DFT-LDA run on TiO2 [P42/mnm, No. 136], lattice parameters set to GeO2 values finished: ε(0) = 72.9; vs measured: unstrained TiO2 (rutile, P42/mnm): static permittivity 114
GGA-PBEsol run on Al4PAs3 [P-43m, No. 215], ε_[001] = -2%, uniaxial (remark: doubtful) finished: ε(0) = 11.2
GGA-PBEsol run on anatase-type SnO2, ε_biax = -4.5% in the (100) plane finished: ε(0) = 10.0; vs measured: unstrained SnO2 (cassiterite, P42/mnm): static permittivity 14 (natural mineral, dielectric-liquid separation method)
GGA-PBE run on antifluorite K2S finished: ε(0) = 6.2
GGA-PBEsol run on NaNO2 [Imm2] finished: ε(0) = 5.0; vs measured: static permittivity 8
r2SCAN meta-GGA run on InScY2N4 [Cm, No. 8] finished: ε(0) = 55.2
GGA-PBE run on RbI [P63/mmc, No. 194], at 1 GPa, starting from the wurtzite structure finished: ε(0) = 3.7; vs measured: RbI (rock salt, Fm-3m) at ambient pressure: static permittivity 4.94
GGA-PBEsol run on InScN2 [Pmn21, No. 31], ε_[001] = +0.8%, uniaxial finished: ε(0) = 12.4
r2SCAN meta-GGA run on TiSiC2 [R3m, No. 160], lattice parameters set to ZrSiC2 values finished: ε(0) = 19.6
GGA-PBE run on LiF finished: ε(0) = 10.7; vs measured: static permittivity 9 (298 K, dc)
GGA-PBEsol run on tetragonal BaTiO3 [P4mm], on the lattice of PbTiO3 finished: ε(0) = 61.0; vs measured: unstrained BaTiO3 (P4mm): static permittivity 1200 (at 1 MHz)
DFT-LDA run on ScYO3 [P3m1] finished: ε(0) = 20.0; vs measured: ScYO3 (amorphous): static permittivity 17 (film)
PBE+D3(BJ) run on WMoS2Se2 [P-6m2], +1% biaxial strain in the (0001) plane, other dimensions held (remark: doubtful) finished: ε(0) = 13.3
GGA-PBEsol run on wurtzite BeTe, ε_biax = -0.75% in the (0001) plane finished: ε(0) = 8.4
GGA-PBE run on Al3As2Sb [P3m1, No. 156] (remark: doubtful) finished: ε(0) = 12.6
GGA-PBEsol run on Cd2MgTe3 [P3m1, No. 156], ε_biax = -1% in the (0001) plane (remark: doubtful) finished: ε(0) = 10.3
GGA-PBEsol run on Ge3Si3N8 [C2, No. 5], ε_[001] = +2.4%, uniaxial finished: ε(0) = 10.7
GGA-PBE run on HgNa2O2 [I4/mmm, No. 139], ε_biax = +0.8% in the (001) plane finished: ε(0) = 7.4
DFT-LDA run on BaHI [P4/nmm, No. 129], shear strain of +1.12% between the [100] and [001] directions finished: ε(0) = 9.4
GGA-PBE run on matlockite (PbFCl) finished: ε(0) = 63.1
GGA-PBEsol run on Be2KBO3F2 [R32, No. 155] finished: ε(0) = 5.7
GGA-PBE run on Cr2NaK3O8 [P-3m1, No. 164], ε_[0001] = -1%, uniaxial finished: ε(0) = 10.7
GGA-PBE run on SnSiO4 [Cmmm, No. 65], ε_biax = -3% in the (001) plane finished: ε(0) = 15.3
GGA-PBEsol run on AlGaP2 [Cm, No. 8], (001) plane strained biaxially by +1.6%, remaining dimensions unchanged finished: ε(0) = 11.9
GGA-PBE run on CuPt-ordered Ga2PAs [R3m] (remark: doubtful) finished: ε(0) = 15.0
DFT-LDA run on rock-salt AgCl, ε_[001] = +3%, uniaxial finished: ε(0) = 13.0; vs measured: unstrained AgCl (Fm-3m): static permittivity 11.15 (295 K)
PBE+D3(BJ) run on Sn3ZnO4 [I4mm, No. 107], ε_[001] = +1%, uniaxial finished: ε(0) = 16.2
PBE+D3(BJ) run on YTeCl [P63mc, No. 186], lattice parameters set to BiTeCl values finished: ε(0) = 12.8
GGA-PBE run on sulvanite TaCu3S4 finished: ε(0) = 6.3
GGA-PBE run on SnSi4C5 [I-4m2, No. 119], ε_biax = -0.75% in the (001) plane (remark: doubtful) finished: ε(0) = 11.2
GGA-PBEsol run on AlGaPAs [R3m, No. 160], ε_biax = -0.5% in the (11-20) plane (remark: doubtful) finished: ε(0) = 12.5
GGA-PBEsol run on 2H-AlCuO2 [P63/mmc, No. 194], pressurized to 4 GPa finished: ε(0) = 9.5; vs measured: AlCuO2 (R-3m) at ambient pressure: static permittivity 9.3 (single crystal, in the basal plane, infrared reflectance and fringe fit)